compound; space group; case; measured; method; remark; result
SnCdCu₂O₄; C2/m, #12; -; -; MACE-MPA-0+D3(BJ) (machine-learned potential); without LO-TO splitting; highest-frequency Γ mode without LO–TO splitting 603 cm⁻¹
NaTlH₂O₂; Pm, #6; -; -; MACE-MPA-0 (machine-learned potential); doubtful: it relaxed to a cell whose proportions differ from the given one's by over 8%; heat of formation -1.18 eV atom⁻¹
ReMoS₂Se₂; P6̄m2, #187; -1.5% uniaxial strain parallel to [112̄0]; -; optB88-vdW; -; "near-Fermi-level density of states (DOS, window half-width ≈ 0.2 eV) 0.435 states/eV per atom; strain energy per atom 1.755 meV per atom; uniaxial tensile stress (negative in compression) -2.353 GPa"
InCuSSe; I2₁2₁2₁, #24; -3% (001) biaxial strain; -; MACE-MPA-0 (machine-learned potential); -; V/N 23.1 A^3/atom
WSSe; R3m, #160; -; -; PET-OMat-S (machine-learned potential); doubtful: it includes the strain energy of another functional's geometry; heat of formation -0.65 eV atom⁻¹
Ge₂SbBiS₅; P3m1, #156; -; -; r²SCAN+rVV10; doubtful; orientationally averaged effective hole mass (harmonic average) 0.323 m_e
Li2Zn2InSb; R3m; -; -; DFT (LDA); -; "volumetric mass density 5.515 g/cm^3; average nearest-neighbour interatomic distance 2.684 angstrom; cell length a 4.460 angstrom; c lattice constant 19.99 angstrom; ⟨d⟩ from the In site to its 11 NNs 2.925 angstrom"
Pb₂SbTaO₆; P4/mmm, #123; at a pressure of 8 GPa; -; DFT-PBE; -; "cell length a 4.101 angstrom; c lattice constant 8.276 angstrom; volumetric mass density 9.702 g/cm^3; average nearest-neighbour interatomic distance 2.189 angstrom; ⟨d⟩ from the Sb site to its 6 NNs 2.093 angstrom"
RuTiCa₂O₆; P4/mmm, #123; -; -; SevenNet-0 (machine-learned potential); -; "G_VRH 69.53 GPa; polycrystalline Young's modulus (Hill) 184.4 GPa; elastic modulus C11 264.1 GPa; elastic modulus C12 141.1 GPa; elastic modulus C13 126.8 GPa; elastic modulus C33 276.2 GPa"
NiMg₂; I4/mcm, #140; -; -; DFT-PBE; -; calculated E_gap 0.00 eV
TaTi; P4/mmm, #123; -; -; EAM (force field); -; V/N 17.5 A^3/atom
Sr2TiFeO6; P4/mmm; -; -; DFT-PBEsol; -; heat of formation -2.67 eV atom⁻¹
ordered Hf₀.₅Zr₀.₅O₂; P2₁/c, #14; -; -; DFT-PBE; doubtful: it includes the strain energy of another functional's geometry; heat of formation -3.59 eV atom⁻¹
ordered Sn₀.₁₂₅Si₀.₈₇₅; Amm2, #38; -; -; DFT (LDA); doubtful: the gap is so narrow that the bands may be crossed or inverted; calculated min. direct gap 0.256 eV
MnPdPtCo; Pmmm, #47; -1.6% uniaxial strain parallel to [010]; -; DFT (LDA); -; "near-Fermi-level density of states (DOS, window half-width ≈ 0.4 eV) 1.222 states/eV per atom; maximum atom-resolved spin moment 3.343 Bohr magnetons"
LiDy4FeCd2; R-3m; -; -; SevenNet-l3i5 (machine-learned potential); -; heat of formation -0.12 eV atom⁻¹
Ga₂NP; Cm, #8; -; -; DFT (LDA); -; V/N 15.1 A^3/atom
Cu₂Cd; I4/mmm, #139; -; -; r²SCAN+rVV10; -; "near-Fermi-level density of states (DOS, window half-width ≈ 0.2 eV) 0.274 states/eV per atom; Fermi velocity averaged over the Fermi surface 11.54 10⁵ m/s"
ordered CuCl₀.₅Br₀.₅; P3m1, #156; -; -; GFN1-xTB (tight binding); -; calculated min. direct gap 1.826 eV
portlandite (CaH₂O₂); -; +1.5% (0001) biaxial strain; -; PBE0; -; calculated min. direct gap 6.624 eV
In₃Cu₇; C2, #5; +1% uniaxial strain parallel to [010]; -; DFT-PBE; doubtful; ⟨ε⊥⟩ -0.292 %
HfSiO₄; Cmmm, #65; -; HfSiO4 (amorphous): band gap = 6.0 eV; B3LYP; -; calculated E_gap 3.96 eV
B1 ErS; -; -; volume = 20.15 Å³/atom (diffraction); MACE-MPA-0 (machine-learned potential); not the ground state; V/N 20.4 A^3/atom
ordered W₀.₂₅Mo₀.₇₅S₁.₅Se₀.₅; Cm, #8; at a pressure of 3 GPa; -; PET-OMat-S+D3(BJ) (machine-learned potential); -; V/N 17.2 A^3/atom